Computed values

crystal; space group; system; method; remark; result; expt.
Ag3In3Bi2; Pm; pressure: 3 GPa; DFT-PBEsol; -; DOS near E_F (about ±0.2 eV) 0.374 states/eV per atom; -
SrCaHf2O6; P4/mmm; -; DFT (LDA); doubtful; hole eff. mass (directional harmonic avg.) 1.241 m_e; -
LaTiSc2O6; R32; -; MACE-MPA-0 (machine-learned potential); without LO-TO splitting; maximum zone-center phonon frequency (no LO-TO splitting) 663 cm^-1; -
YFe3; R-3m; +1.5% [0001] uniaxial strain, lateral dimensions fixed; DFT-PBEsol; -; theoretical bandgap energy 0.00 eV; -
ScAlN2; R-3m; -; DFT-PBE; -; formation energy -1.47 eV/atom; -
wurtzite AlAs; P6_3mc; -; DFT-PBEsol; -; "G_H 37.85 GPa; VRH Young's modulus 96.68 GPa; energy relative to zinc blende 4.88 meV atom⁻¹"; AlAs (F-43m): shear modulus = 42.4 GPa, Young's modulus = 116 GPa
rhombohedral Bi; R-3m; -; DFT (LDA); -; mean atomic volume 33.9 Å^3/atom; volume = 35.39 Å³/atom (diffraction)
FeNiB2; Pmc2_1; [010] axis strained uniaxially by -0.8%; DFT-PBEsol; -; "longest B bond length in the first coordination shell 2.155 angstrom; strain averaged over the two transverse directions 0.263 %"; -